First-principles data

PBE run on orthorhombic ZnSeO3 (Pbca, #61) finished: calculated minimum vertical gap between the valence and conduction bands = 3.98 eV
SCAN run on Ba6BiB3S12 (P21/c) finished: E_form = -1.64 eV per atom
LDA run on rock-salt LaTe finished: cell volume per atom = 31.9 Å³ per atom [experiment: volume 33.22 Å³/atom (diffraction)]
revTPSS run on Er (P63/mmc) finished: cell volume per atom = 29.6 Å³ per atom [experiment: volume 30.64 Å³/atom (diffraction)]
PBEsol run on carlinite (Tl2S) finished: E_form = -0.31 eV per atom [experiment: Tl2S (R-3): formation enthalpy -22.7 kcal/mol (298 K)]
rVV10 run on tetragonal Hf3Si2 (P4/mbm, #127) finished: a = 7.056 angstrom, lattice constant c = 3.670 angstrom [experiment: a = 6.988, c = 3.675 Å (X-ray diffraction)]
PBE run on cattierite (CoS2) finished: isotropic modulus of rigidity = 73.5 GPa, E_iso = 182 GPa, Poisson's ratio of a randomly oriented polycrystal = 0.242, C11 = 216 GPa, C12 = 68.2 GPa, C13 = 68.2 GPa
vdW-DF2 run on kyawthuite (BiSbO4) finished: a = 12.362 angstrom, b-axis lattice constant = 5.079 angstrom, lattice constant c = 5.739 angstrom, β = 104.41 deg [experiment: b = 4.878 Å (single crystal, single-crystal XRD, on the paper's own axes)]
SCAN run on monoclinic CeMoO4Cl (Pc, #7) finished: μ_spin(Ce) = 0.90 μB, μ_spin(Mo) = 0.03 μB
HSE06 run on cubic Tl2O3 finished: calculated minimum vertical gap between the valence and conduction bands = 0.28 eV [experiment: optical gap 1.6 eV]
r2SCAN+rVV10 run on c-BN finished: a = 3.607 angstrom [experiment: a = 3.62 Å (cubic)]
r²SCAN run on corundum-type Mg4Ta2O9 (remark: of the electrons alone, at long wavelengths) finished: refraction index = 1.89, linear birefringence = 0.0191
revTPSS run on hexagonal Hg3AsS4Br (P63mc, #186) finished: E_form = -0.20 eV per atom
B3LYP run on tetragonal Sr3Cu2Sc2O5S2 (I4/mmm, #139) finished: E_form = -2.68 eV per atom
LAK run on langasite-type Ca3Ga3TaSi2O14 finished: a = 8.161 angstrom, lattice constant c = 5.004 angstrom [experiment: a = 8.098, c = 4.977 Å (single crystal, 100 K, single-crystal X-ray diffraction)]
rev-vdW-DF2 run on tetragonal TiRh finished: a = 2.940 angstrom, lattice constant c = 3.400 angstrom [experiment: a = 4.173 Å (CuAu type)]